DFT results

AgPS [Pnma] / QSGW with the vertex / E<sub>g</sub> (QSGW with vertex corrections): 1.20 eV / lowest direct QP bandgap (QSGW incl. vertex correction): 1.43 eV
Ag<sub>2</sub>CaTe<sub>2</sub> [P-3m1] / QSGW with the vertex / E<sub>g</sub> (QSGW with vertex corrections): 2.15 eV / lowest direct QP bandgap (QSGW incl. vertex correction): 2.15 eV
ZnSr<sub>2</sub>N<sub>2</sub> [I4/mmm] / QSGW with the vertex / E<sub>g</sub> (QSGW with vertex corrections): 2.31 eV / lowest direct QP bandgap (QSGW incl. vertex correction): 2.31 eV
ZnMg<sub>3</sub>S<sub>4</sub> [P-43m] / QSGW with the vertex / E<sub>g</sub> (QSGW with vertex corrections): 5.06 eV / lowest direct QP bandgap (QSGW incl. vertex correction): 5.06 eV
AlGa<sub>3</sub>N<sub>4</sub> [Pm] / QSGW with the vertex / E<sub>g</sub> (QSGW with vertex corrections): 4.46 eV / lowest direct QP bandgap (QSGW incl. vertex correction): 4.46 eV; vs experiment: Al0.25Ga0.75N (alloy, amorphous): optical gap = 4.1 eV (film, from transmission cutoff near 300 nm, UV-visible transmission); AlGa3N4 (alloy, P63mc): band gap = 3.95 eV (film, 106 nm, 300 K, spectroscopic ellipsometry)
Nb<sub>2</sub>Hg<sub>2</sub>O<sub>7</sub> pyrochlore / QSGW with the vertex / E<sub>g</sub> (QSGW with vertex corrections): 2.79 eV / lowest direct QP bandgap (QSGW incl. vertex correction): 3.43 eV; vs experiment: band gap = 1.8 eV (n-type electrode)
Na2HgO2 [I4/mmm] / QSGW with the vertex / E<sub>g</sub> (QSGW with vertex corrections): 4.55 eV / lowest direct QP bandgap (QSGW incl. vertex correction): 4.62 eV
In<sub>2</sub>MgGeN<sub>4</sub> [Pc] / QSGW with the vertex / E<sub>g</sub> (QSGW with vertex corrections): 2.76 eV / lowest direct QP bandgap (QSGW incl. vertex correction): 2.76 eV
K2MgSe2 [Ibam] / QSGW with the vertex / E<sub>g</sub> (QSGW with vertex corrections): 4.80 eV / lowest direct QP bandgap (QSGW incl. vertex correction): 5.03 eV
LaSb3Se6 [P21/m] / QSGW with the vertex / E<sub>g</sub> (QSGW with vertex corrections): 1.23 eV / lowest direct QP bandgap (QSGW incl. vertex correction): 1.33 eV
Ag<sub>2</sub>Se [Pnma] / QSGW with the vertex / E<sub>g</sub> (QSGW with vertex corrections): 0.20 eV / lowest direct QP bandgap (QSGW incl. vertex correction): 0.34 eV; vs experiment: Ag2Se (β, orthorhombic, P212121): band gap = 0.15 eV (bulk)
Hf2(CN2)N2 [P-3m1] / QSGW with the vertex / E<sub>g</sub> (QSGW with vertex corrections): 4.23 eV / lowest direct QP bandgap (QSGW incl. vertex correction): 4.41 eV